Crystal	Symmetry	Functional	Result	experiment
BeAl2O4	Pnma	revPBE+D3	a 9.417 angstrom; unit-cell parameter b 5.483 angstrom; c-axis length 4.433 angstrom	a = 9.404, b = 5.476, c = 4.427 Å (diffraction, on the paper's own axes)
wurtzite beryllium monoxide	-	vdW-DF2	C33 463 GPa; C44 141 GPa; C66 163 GPa	C33 491.6 GPa (single crystal, 300 K), C44 147.7 GPa (single crystal, 300 K), C66 167 GPa (from X-ray data)